{"compound": "L21 Ni2MnIn", "method": "r²SCAN", "maximum magnetic moment on an individual atom [Bohr magnetons]": 3.85, "μ_0M_s [T]": 1.03, "modulus of the electron spin polarization P(EF) [%]": 58, "energy advantage of parallel spin alignment over the best alternative arrangement [meV per magnetic atom]": 31, "measured": "ordered moment 3.7 μB (for Mn, 15 K, XMCD), saturation moment per atom 1.1 μB"}
{"compound": "rhombohedral Fe3Ge2", "space_group": "R-3m", "method": "r²SCAN", "maximum magnetic moment on an individual atom [Bohr magnetons]": 2.46, "μ_0M_s [T]": 0.00, "modulus of the electron spin polarization P(EF) [%]": 0.00, "energy advantage of parallel spin alignment over the best alternative arrangement [meV per magnetic atom]": -7, "measured": "Fe1.5Ge (alloy, Ni2In type, P63/mmc): saturation moment per atom 0.84 μB"}